{"compound": "TaO", "space_group": "Pm-3m", "method": "GGA-PBEsol", "volume [Å³/atom]": 12.3, "lab value": "TaO (Fm-3m): volume 10.81 Å³/atom (diffraction)"}
{"compound": "CdZn2Se2Br2", "space_group": "P-4m2", "method": "r²SCAN", "volume [Å³/atom]": 27.8}
{"compound": "LaBiAl2O6 (lanthanum bismuth aluminum oxide)", "space_group": "R3", "method": "r²SCAN", "volume [Å³/atom]": 10.9}
{"compound": "Ba2ZnGa7", "space_group": "P-4m2", "method": "r²SCAN", "volume [Å³/atom]": 22.1}
{"compound": "Ta3WN4 (tantalum tungsten nitride)", "space_group": "P-6m2", "method": "r²SCAN", "volume [Å³/atom]": 10.6}
{"compound": "Cs2TlCuGeTe4", "space_group": "P2_12_12_1", "method": "r²SCAN", "volume [Å³/atom]": 37.8}
{"compound": "Rb2HfO3", "space_group": "Cmc21", "method": "r2SCAN0", "volume [Å³/atom]": 22.9}
{"compound": "RuBe4Si (ruthenium beryllium silicide)", "space_group": "F-43m", "method": "r²SCAN", "volume [Å³/atom]": 8.9}